Simulation summary

1. dicobalt trioxide (Co2O3) [R-3c]: DFT (r2SCAN) density 6.54 g/cm³, energy above competing phases -39 meV/atom, cohesive energy 4.92 eV/atom; vs experiment: Co2O3 (phase not stated): density = 5.18 g/cm³ (given as specific gravity)
2. PtMn3Li [P2_12_12_1]: DFT (r2SCAN) formation energy -0.3 eV per atom
3. Lu4Hf3N4S6 [Pm]: hybrid DFT (HSE06) calculated band gap 1.7 eV
4. ThLaBr [P-3m1]: r²SCAN+rVV10 density 7.55 g/cm³, energy above competing phases 164 meV/atom, cohesive energy 4.93 eV/atom, states at Fermi level 0.61 per eV per atom
5. FeBrF2 [P4_2/mnm]: r²SCAN+U calculated least direct gap 1.41 eV
6. Tl3Lu2 [Fdd2]: DFT (r2SCAN) density 12.46 g/cm³, energy above competing phases 15 meV/atom, cohesive energy 3.24 eV/atom, states at Fermi level 0.61 per eV per atom
7. zinc telluride (ZnTe) [P6_422]: HSE06 with spin-orbit coupling calculated band gap 1.3 eV; vs experiment: ZnTe (zincblende, F-43m): band gap = 2.3 eV
8. AgCs2Br4 [Cmmm], no spin: HSEsol formation energy -1.3 eV per atom
9. CaLaIr4 [R-3m]: DFT (r2SCAN) volume 18 Å³ per atom
10. Cs2FeAs2 [Ibam]: DFT (r2SCAN) magnetic moment 0.0 μB per atom
11. CoNpB4 [I4/mmm]: DFT (r2SCAN) formation energy -0.5 eV per atom
12. AgIn3SnP4 [R3m]: r²SCAN+rVV10 density 5.08 g/cm³, energy above competing phases 83 meV/atom, cohesive energy 3.36 eV/atom
13. Eu2Pd4PtAu [P4/mmm]: DFT (r2SCAN) formation energy -0.6 eV per atom
14. BiZn2BaP [Pnma]: DFT (r2SCAN) density 6.66 g/cm³, energy above competing phases 13 meV/atom, cohesive energy 2.79 eV/atom
15. NbMn2CoO6 [R3]: DFT (r2SCAN) density 5.48 g/cm³, cohesive energy 5.60 eV/atom
16. ScGd4N5 [R-3m]: DFT (r2SCAN) (remark: the magnetic order is undecided) magnetic moment 2.8 μB per atom
17. LuIrGa2 [Cmcm]: DFT (r2SCAN) density 11.99 g/cm³, energy above competing phases 8 meV/atom, cohesive energy 5.09 eV/atom, states at Fermi level 0.52 per eV per atom
18. VCsN2 [Cmce]: hybrid DFT (HSE06) calculated least direct gap 2.11 eV
19. Pr2Ti2O3Se2 [I4/mmm]: DFT (r2SCAN) formation energy -2.7 eV per atom
20. CdCsBS3 [Aem2]: DFT (r2SCAN) formation energy -0.9 eV per atom
21. ordered Cs0.2Rb0.8Au [I4/m]: DFT (PBE) density 5.22 g/cm³, energy above competing phases 15 meV/atom, cohesive energy 2.17 eV/atom
22. BiPbSbTe4 [R3m]: hybrid DFT (HSE06) calculated least direct gap 0.91 eV
23. Pa4BiTe3 [Im-3m]: DFT (r2SCAN) density 11.24 g/cm³, cohesive energy 4.98 eV/atom
24. SnAgSc [Ima2]: DFT (r2SCAN) volume 21 Å³ per atom; vs experiment: volume = 20.96 Å³/atom (293 K, diffraction)